{"compound": "Ce1 Ge2 Ni2(100) slab", "space_group": "No. 139", "system": "4.1 Å thin film", "method": "DFT (PBEsol)", "electronic DOS in a window of about ±0.2 eV centered on the Fermi energy [states/eV per atom]": 1.888, "spin polarization ratio near the Fermi energy [%]": 47.61, "largest on-site spin moment [Bohr magnetons]": 0.530}
{"compound": "GaBP2", "space_group": "R3m", "system": "Sn substituting for Ga, 1 in 7", "method": "DFT (r2SCAN)", "remark": "doubtful: it includes the strain energy of another functional's geometry", "substitution energy [eV]": 2.5}
{"compound": "β-Cu₂P₂O₇", "observed": "volume 10.91 Å³/atom (diffraction)", "method": "MACE-MPA-0 (machine-learned potential)", "volume [A^3/atom]": 12}
{"compound": "Hf1 O4 Si1(010) slab", "space_group": "No. 65", "system": "12.9 Å thin film", "method": "BLYP", "remark": "doubtful: it includes the strain energy of another functional's geometry", "surface energy [J/m²]": 0.9}
{"compound": "Bi1 Sb1 Sn1 Te4", "space_group": "No. 12", "method": "LAK", "computed bandgap [eV]": 0.0}
{"compound": "bct C(101) slab", "space_group": "No. 139", "system": "4.3 Å film with H-terminated surfaces", "method": "DFT (LDA)", "ionization energy [eV]": 3.8}
{"compound": "As1 Ga1 In1 Sb1", "space_group": "No. 160", "system": "titanium substitutional on indium (Ti_In), on 1 of 7 sublattice sites", "method": "DFT (PBE)", "lattice parameter along the a axis [Å]": 4.372, "c-axis length [Å]": 21.45, "doped-site bond distance d_avg, averaged over the 4 nearest neighbours [Å]": 2.594, "volume change per atom [%]": -1.002}
{"compound": "tetragonal HfO₂(100) slab", "system": "3.6 Å thin film", "observed": "HfO2 (phase not stated): electron affinity 2.5 eV", "method": "DFT (PBE)", "EA [eV]": 2.3}
{"compound": "Ga1 In2 P3(100) slab", "space_group": "No. 119", "system": "6.1 Å thin film", "method": "HSE06@PBE", "EA [eV]": 4.6}
{"compound": "As2 In3 P1(112̄0) slab", "space_group": "No. 156", "system": "8.5 Å thin film", "method": "hybrid DFT (HSE06)", "EA [eV]": 3.7}
{"compound": "Al5 As1 P4", "space_group": "No. 160", "method": "DFT (PBE)", "bulk modulus K [GPa]": 79}
{"compound": "Cd3 S2 Se1", "space_group": "No. 164", "method": "PET-OMAD-S (machine-learned potential)", "heat of formation [eV atom⁻¹]": -0.5}
{"compound": "B1 GdN(001) slab", "system": "19.7 Å thin film", "method": "DFT (PBE)", "remark": "doubtful: it includes the strain energy of another functional's geometry", "surface energy [J/m²]": 0.8}
{"compound": "TlAlF4", "space_group": "I4/mcm", "observed": "a = 5.142, c = 12.807 Å (diffraction)", "method": "DFT (PBEsol)", "remark": "doubtful", "c-axis length [Å]": 12.60}
{"compound": "bcc Fe", "space_group": "No. 229", "observed": "saturation moment per atom 2.219 μB (bcc, extrapolated to 0 K)", "method": "RPBE", "net magnetic moment μ [μB per atom]": 2.2}
{"compound": "Bi1 S4 Ta1", "space_group": "No. 8", "method": "PBE+D3(BJ)", "lattice parameter along the a axis [Å]": 11.82, "b-axis lattice constant [Å]": 3.508, "c-axis length [Å]": 6.561, "density ρ [g cm⁻³]": 6.437, "average distance from each atom to its closest neighbor [Å]": 2.490, "lattice angle β of the conventional cell [°]": 100.8}
{"compound": "Rh3Al", "space_group": "P63/mmc", "system": "neutral Al-on-Rh antisite, 24-atom cell", "method": "DFT (r2SCAN)", "mean radial shift ⟨Δr⟩ of the defect's first neighbours (negative if inward) [Å]": -0.010, "maximum atomic displacement in the host lattice [Å]": 0.137}
{"compound": "Se", "space_group": "No. 152", "observed": "a = 4.364, c = 4.959 Å (gray, hexagonal)", "method": "PBE+D3(BJ)", "lattice parameter along the a axis [Å]": 4.045, "c-axis length [Å]": 5.135}
{"compound": "In1 N5 Sc3 Y1", "space_group": "No. 160", "system": "oxygen substitutional on nitrogen (O_N) (site 4 of 5), on 1 of 15 sublattice sites", "method": "DFT (r2SCAN)", "substitution energy [eV]": -2.9}
{"compound": "Al5 V2(100) slab", "space_group": "No. 127", "system": "4.5 Å thin film", "method": "revPBE", "electronic DOS in a window of about ±0.2 eV centered on the Fermi energy [states/eV per atom]": 1.380}
{"compound": "Ba1 O6 Sr1 Ti2", "space_group": "No. 225", "observed": "Ba0.5Sr0.5TiO3 (alloy, Pm-3m): optical gap 3.2 eV (film, spin-coated at 8000 rpm on Si, annealed at 850 C, Tauc plot from reflectance)", "method": "hybrid DFT (HSE06)", "computed bandgap [eV]": 3.2}
{"compound": "Ir3 O8 W1", "space_group": "No. 65", "system": "neutral oxygen-site vacancy (V_O) (site 3 of 3), 24-atom host supercell", "method": "DFT (PBE)", "electronic DOS in a window of about ±0.4 eV centered on the Fermi energy [states/eV per atom]": 0.457}
{"compound": "tetradymite-type Sb2SeTe2", "space_group": "R-3m", "system": "Ti substituting for Sb, 7.14% Ti", "method": "PBE+D3(BJ)", "remark": "doubtful: the moment doesn't fit the electron count, so bands are partly filled on this k-mesh", "net μ_spin per cell [Bohr magnetons]": 0.750, "largest on-site spin moment [Bohr magnetons]": 0.591}
{"compound": "Zr2NbCN2", "space_group": "Imm2", "system": "O substituting for N (site 1 of 2), 25% O", "method": "r2SCAN+rVV10", "electronic DOS in a window of about ±0.4 eV centered on the Fermi energy [states/eV per atom]": 0.387}
{"compound": "B1 Pt2(101̄0) slab", "space_group": "No. 194", "system": "7.6 Å thin film", "method": "DFT (PBE)", "work function φ [eV]": 5.3}
{"compound": "Na3 Pb2(110) slab", "space_group": "No. 12", "system": "15.2 Å thin film", "method": "PET-OMat-S (machine-learned potential)", "surface energy [J/m²]": 0.3}
{"compound": "Cr1 Hf1 N2 W2", "space_group": "No. 99", "method": "DFT (PBEsol)", "electronic DOS in a window of about ±0.2 eV centered on the Fermi energy [states/eV per atom]": 0.348}
{"compound": "MoSSe", "space_group": "P63mc", "system": "sheet, 2 layers", "method": "optB88-vdW", "remark": "doubtful", "EA [eV]": 3.9}
{"compound": "Au1 Sn1 Y1(101̄0) slab", "space_group": "No. 186", "system": "12.2 Å thin film", "method": "DFT (PBE)", "average distance from each atom to its closest neighbor [Å]": 2.878, "distance between the top and bottom atomic planes of the slab [Å]": 11.19, "shortest interatomic distance d_min [Å]": 2.810}
{"compound": "C5 Si4 Ti1", "space_group": "No. 160", "system": "neutral carbon-site vacancy (V_C) (site 3 of 5), 40-atom host supercell", "method": "DFT (PBEsol)", "mean radial shift ⟨Δr⟩ of the defect's first neighbours (negative if inward) [Å]": -0.040, "maximum atomic displacement in the host lattice [Å]": 0.215}
{"compound": "As1 Cd1 P1 Sn1(112̄0) slab", "space_group": "No. 160", "system": "4.2 Å thin film", "method": "optB88-vdW", "ionization energy [eV]": 5.5}
{"compound": "Cu3Sn", "space_group": "P63/mmc", "system": "(0001) surface, 8.4 Å film", "method": "DFT (LDA)", "remark": "doubtful: it includes the strain energy of another functional's geometry", "surface energy [J/m²]": 1.5}